Sn3Cd3S2Te4 in Pm by PBEsol => V/N 27 Å^3/atom
In2TlCsICl3 in Cm by r2SCAN => V/N 37 Å^3/atom
C22H12N2O2S in P-1, at a pressure of 3 GPa by rVV10 => V/N 9 Å^3/atom [lab value: C22H12N2O2S (P-1) at ambient pressure: volume 10.21 Å³/atom (173 K, diffraction)]
Li2SiSeO6 in R3 by mBEEF => V/N 9 Å^3/atom
MgRbSb in P4/nmm by LDA => V/N 31 Å^3/atom
gamma''-NbNi3 in I4/mmm, -0.75% biaxial strain in the (001) plane by PBEsol => V/N 12 Å^3/atom [lab value: unstrained NbNi3 (I4/mmm): volume 12.14 Å³/atom (diffraction)]
CoGeO3 in R32 by SevenNet-l3i5 (machine-learned potential) => V/N 10 Å^3/atom [lab value: CoGeO3 (C2/c): volume 11.11 Å³/atom (diffraction)]
MnO in Cm by rigid-ion Morse (force field) (remark: doubtful) => V/N 14 Å^3/atom [lab value: MnO (Fm-3m): volume 10.98 Å³/atom (diffraction)]
WCo2 in C2/m by r2SCAN => V/N 12 Å^3/atom
C15 Ni2La in Fd-3m by SevenNet-l3i5 (machine-learned potential) => V/N 16 Å^3/atom [lab value: volume 16.80 Å³/atom (diffraction)]
MnLaSb2 in P4/nmm by r2SCAN => V/N 27 Å^3/atom
Fe2SrSe4 in I4/m, biaxially strained by +2.4% in the (001) plane by PBEsol => V/N 22 Å^3/atom
Sr2Pt3LiAs4 in P-4m2 by HSEsol => V/N 19 Å^3/atom
AlAuSc in P-62c, biaxially strained by -0.8% in the (10-10) plane by HSE06 => V/N 18 Å^3/atom
ZnAgTe2 in I-42d, +3% [110] uniaxial strain by PBEsol => V/N 29 Å^3/atom
SrSn3Ti4O12 in Amm2, at 16 GPa by PBEsol => V/N 11 Å^3/atom
C4H8N10S8 in P-1 by rVV10 => V/N 14 Å^3/atom
Li2SiTe3 in Imm2 by HSE06 => V/N 29 Å^3/atom
Ga5Cr2Ti in I4/mmm by r2SCAN (remark: not the ground state) => V/N 15 Å^3/atom
ZnLi3 in Fm-3m by PET-OMAD-S (machine-learned potential) => V/N 16 Å^3/atom
BaSnO3 in P21/m by PET-OMAD-S (machine-learned potential) => V/N 21 Å^3/atom [lab value: BaSnO3 (Pm-3m): volume 13.87 Å³/atom (diffraction)]
Ni2PtCo2Mn3 in Fmm2, biaxially strained by +1.2% in the (001) plane by r2SCAN (remark: doubtful: it relaxed to a cell whose proportions differ from the given one's by over 8%) => V/N 13 Å^3/atom
Yb2O2S in P-3m1 by r2SCAN+rVV10 => V/N 15 Å^3/atom
Ti2NbO6 in P312 by SevenNet-l3i5 (machine-learned potential) => V/N 11 Å^3/atom
CuPtRhTi in Pmmm, at a pressure of 6 GPa by HISS => V/N 13 Å^3/atom
MoFe in Pm-3m by PET-OMat-S (machine-learned potential) => V/N 14 Å^3/atom
SmSF in P4/nmm by r2SCAN => V/N 17 Å^3/atom [lab value: volume 17.29 Å³/atom (diffraction)]
PtZrSi in Pnma by MACE-MPA-0 (machine-learned potential) => V/N 17 Å^3/atom [lab value: volume 16.17 Å³/atom (295 K, diffraction)]
LaSiBi2 in P4/mmm by PBEsol => V/N 27 Å^3/atom
NiAs-type SnAu by r2SCAN => V/N 23 Å^3/atom [lab value: volume 22.35 Å³/atom (diffraction)]
NiNbGe in Pnma, biaxially strained by -2% in the (001) plane by PET-MAD-S 1.6 (machine-learned potential) => V/N 14 Å^3/atom
BaF2 in P63/mmc, at a pressure of 16 GPa by LDA => V/N 14 Å^3/atom [lab value: BaF2 (Fm-3m) at ambient pressure: volume 19.86 Å³/atom (diffraction)]